According to PBEsol+DMFT, FePTe (P21/c) has a largest long-lived d-shell local moment in the paramagnetic state of 0.000 Bohr magnetons and a maximum short-time (τ = 0) d-shell moment of 1.574 Bohr magnetons.

At the AM05 level, monoclinic potassium thallium fluoride KTl₃F₄ (No. 6) shows a computed band gap Eg of 2.98 eV.

According to PET-OMat-S (machine-learned potential), rhombohedral Ga₃B₂P₅ (No. 160) (remark: without LO-TO splitting) has a maximum zone-center phonon frequency (no LO-TO splitting) of 747 1/cm.

At the DFT (PBEsol) level, CsRbK2ZnSb2 (R3m) shows a ΔEf of -0.40 eV/atom.

At the DFT (PBEsol) level, VTe2 (P-3m1) (on the lattice of SnTe2) shows a total magnetic moment per atom of 0.58 μB per atom.

According to DFT (PBEsol), TiCrRu4Ir2 (Cmmm) has a longitudinal sound speed in the polycrystalline material of 6.235 km s⁻¹, an aggregate shear-wave velocity VS of 3.478 km s⁻¹ and a Debye temperature (elastic) of 484.3 K.

At the EAM (force field) level, L12-ordered Cu₃Ag (remark: without LO-TO splitting) shows a maximum zone-center phonon frequency (no LO-TO splitting) of 226 1/cm.

At the vdW-DF-cx level, MgNi2Ga (P4/mmm) shows a mean atomic volume of 12.8 Å^3/atom.

Experimentally, unstrained Cu3N (Pm-3m) has a volume of 13.87 Å³/atom (diffraction). At the DFT (PBEsol) level, anti-ReO3 Cu₃N (+1.6% biaxial strain parallel to (110)) shows a mean atomic volume of 13.6 Å^3/atom.

According to rVV10, tetragonal CeNI (No. 129) has a lattice parameter a of 4.049 Å, a cell length c of 9.195 Å, a ρ_calc of 6.191 g/cm³ and an average nearest-neighbor distance of 2.701 Å.

According to r2SCAN+SOC, delafossite CoPdO₂ (No. 166) (-1.2% biaxial strain parallel to (0001)) has a N(E) within ~0.2 eV of EF of 0.121 states/eV per atom, a strain energy per atom of 3.933 meV/atom and a mean in-plane normal stress in the tension-positive convention of -5.258 GPa.

At the hybrid DFT (HSE06) level, cubic Co₇Cu intermetallic (No. 225) shows a minimum optical phonon frequency ω_min at the Γ point (imaginary modes negative) of 108.9 1/cm.

According to DFT (PBEsol), Co5As (Cmmm) has a total magnetic moment per atom of 1.00 μB per atom.

At the DFT (LDA) level, LiMnO2 (P2/c) shows a computed band gap Eg of 0.93 eV.

At the DFT (LDA) level, trigonal WVSe₂Te₂ (No. 156) shows a N(E) within ~0.2 eV of EF of 0.381 states/eV per atom, a spin polarization ratio near the Fermi energy of -16.95 % and a max. atomic spin moment ms of 0.659 Bohr magnetons.

According to hybrid DFT (HSE06), orthorhombic strontium platinum antimonide SrPtSb₂ (No. 65) has a ΔEf of -0.86 eV/atom.